DFT results

crystal  symmetry  case  theory  remark  electron affinity [eV]  lab value
Al2NP  P3m1  (11-20)-oriented surface, t_film = 3.5 Å  DFT (PBE)  -  3.06  -
InGaN2  P3m1  (11-20) surface, 6.8 Å film  DFT (PBE)  -  4.62  -
SrO  -  (001) film, about 13 Å thick, with Cd for the outermost Sr  HSE03  -  4.84  -
ZnBi2O6  P4_2/mnm  (001)-oriented surface, t_film = 5.0 Å  WC  -  6.07  -
ordered AlAs0.5Sb0.5  R3m  (11-20)-oriented surface, t_film = 10.5 Å  r2SCAN meta-GGA  -  4.39  -
ordered SnS0.5Se1.5  Pm  atomically thin sheet, 2L  DFT-LDA  doubtful  5.60  -
ordered Ge0.5Si0.5O2  Cmmm  (010)-oriented surface, t_film = 9.3 Å  DFT-LDA  -  6.12  -
BaHCl  -  thin (100)-oriented layer, approximately 9 Å thick, with Pb on the outermost Ba sites  LAK  -  2.51  -
WS2  -  neutral vacant S site (Vac_S) in a sheet, 36-atom supercell  HSE06 hybrid DFT  -  4.17  -
Pb4CdSTe4  R3m  (11-20)-oriented surface, t_film = 8.8 Å  r2SCAN meta-GGA  -  3.65  -
ordered Hf0.5Zr0.5O2  Pc  (010)-oriented surface, t_film = 15.1 Å  DFT-LDA  -  3.82  -
zinc-blende InP  F-43m  (110)-oriented surface, t_film = 8.4 Å  PBE+D3(BJ)  -  4.07  electron affinity 4.38 eV (single crystal, (110) face, photoelectric threshold minus gap)
ordered In0.5Ga0.5Sb  P3m1  (11-20)-oriented surface, t_film = 9.1 Å  DFT (PBEsol)  -  3.90  -
BaH2  Pnma  (100) surface, 9.9 Å film  WC  -  2.07  -
α-cristobalite-like CO2  -  (100)-oriented surface, t_film = 6.0 Å  DFT-LDA  -  4.29  -
BaSrCl4  P4/mmm  (101) surface, 8.2 Å film  PBEsol+D3  -  1.26  -
WSiC2  P3m1  (11-20)-oriented surface, t_film = 4.6 Å  DFT (PBE)  -  4.66  -
r-BN  -  atomically thin sheet, 5L  HSE06@PBE  doubtful  0.89  BN (cubic, F-43m): electron affinity -0.3 eV
ordered Sc0.6In0.2Al0.2N  I4mm  (110)-oriented surface, t_film = 4.5 Å  DFT (PBE)  -  3.08  -
GaAl2Sb3  Imm2  (100)-oriented surface, t_film = 8.7 Å  DFT (PBEsol)  -  4.16  -
NaSi2N3  Cmc2_1  (110)-oriented surface, t_film = 9.5 Å  HSE06@PBE  -  1.08  -
Ba2PCl  R-3m  (11-20) surface, 9.2 Å film  HSE06@PBE  -  1.60  -
wurtzite ZnO  P6_3mc  (10-10)-oriented surface, t_film = 11.2 Å  HSE06@PBE  -  4.78  electron affinity 4.6 eV ((10-10) face)
ordered Ga0.8Al0.2P  -  thin (100)-oriented layer, ~9 Å thick ({310} of the parent cubic lattice), outermost Ga replaced by B  RPBE+D3+SOC  -  4.52  -